Simulation summary

crystal, symmetry, theory, remark, calculated band gap with SOC [eV], experiment
Bi3Pd4Sr2Sb, P-4m2, hybrid DFT (HSE06), -, 0.00, -
GaIn2Au4Ba, R-3m, DFT (r2SCAN), -, 0.00, -
Ba2Au6GaSi2, R-3m, DFT (r2SCAN), -, 0.00, -
Ni2Er7Te2, Imm2, DFT (r2SCAN), 4f levels left out, 0.00, -
Al2Mg5Ca6Si11O36, P1, hybrid DFT (HSE06), -, 6.88, -
Ga4PtMg, Cmcm, DFT (r2SCAN), -, 0.00, -
AcCu3Tl2F12, R-3m, DFT (r2SCAN), -, 0.00, -
TaTe2, Fmm2, r²SCAN+rVV10, -, 0.00, "TaTe2 (C2/m): band gap 0 eV (metallic, no gap)"
CaNi2Sb2, P4/nmm, DFT (r2SCAN), -, 0.00, -
Y6Ir2Te3Se, C2/m, hybrid DFT (HSE06), -, 0.00, -
SnAl4Zn3Sr2, P-4m2, DFT (r2SCAN), -, 0.00, -
Sn6Ru4Sr, I-42m, DFT (r2SCAN), -, 0.00, -
AlIn2Au4Sr2, I4/mmm, DFT (r2SCAN), -, 0.00, -
HfCr3Ge2, P63/mmc, DFT (r2SCAN), -, 0.00, -
PdRhSb, P4/nmm, hybrid DFT (HSE06), -, 0.00, -
Sn2ScY2, P4/mbm, DFT (r2SCAN), -, 0.00, -
LaCm3O4Br4, Amm2, r²SCAN+rVV10, -, 3.44, -
Ba6Pd2TlBr3, C2/m, r²SCAN+rVV10, -, 0.00, -
Cu3BiRb2F12, R-3m, DFT (r2SCAN), -, 0.00, -
VTi6Te2, P-62m, DFT (r2SCAN), -, 0.00, -
RhHfSi, Pnma, DFT (r2SCAN), -, 0.00, -
InLa3O3, C2/m, hybrid DFT (HSE06), -, 0.00, -
ZnPt6La2, P-3m1, DFT (r2SCAN), -, 0.00, -
CrWV3, C2/m, DFT (r2SCAN), -, 0.00, -